First-principles data

At the r²SCAN level, PbNdMgOsO₆ (space group P2₁) shows a volume per atom of 12.4 Å³/atom.
As measured, ScFe2Si2 (Pbcm) has a volume of 13.44 Å³/atom (diffraction). According to r²SCAN, ScFe₂Si₂ (space group Pbcm) has a volume per atom of 13.2 Å³/atom.
According to r2SCAN+U, ZnNi₂ZrO₅ (space group Pc) has a volume per atom of 10.5 Å³/atom.
At the r²SCAN level, GdIn₂O₄ (space group P6₃cm) shows a volume per atom of 14.6 Å³/atom.
At the r²SCAN level, Mg₂Al₂O₅ (space group C2/m) shows a volume per atom of 9.3 Å³/atom.
At the r²SCAN level, Zn3RuO5 (space group Pmm2) shows a volume per atom of 11.3 Å³/atom.
At the r²SCAN level, GaTa₃N₆ (space group C2) shows a volume per atom of 12.5 Å³/atom.
As measured, Cr (Im-3m) has a volume of 11.99 Å³/atom (diffraction). According to r²SCAN, delta-elemental chromium has a volume per atom of 11.5 Å³/atom.
At the r²SCAN level, V2GaSn (space group P4/mmm) shows a volume per atom of 16.7 Å³/atom.
At the r2SCAN+rVV10 level, ZrNb₂O₇ (space group P2₁/c) shows a volume per atom of 11.9 Å³/atom.
According to r2SCANh, Sr₉Ga₂₀O₃₄Cl₁₀ (space group P3̄) has a volume per atom of 15.1 Å³/atom.
According to r2SCAN+rVV10, CuCoIn2Se5 (space group P1) has a volume per atom of 23.2 Å³/atom.
At the r²SCAN level, manganese monogermanide (MnGe) (space group P4/mmm) shows a volume per atom of 15.2 Å³/atom.
According to r²SCAN, Li₃Mn₈Al₅ (space group I4/mmm) has a volume per atom of 14.3 Å³/atom.
According to r²SCAN, Nb5O6 (space group P4/mmm) has a volume per atom of 13.1 Å³/atom.
At the r2SCAN+rVV10 level, Rh₂WO₇ (space group P2₁/c) shows a volume per atom of 11.0 Å³/atom.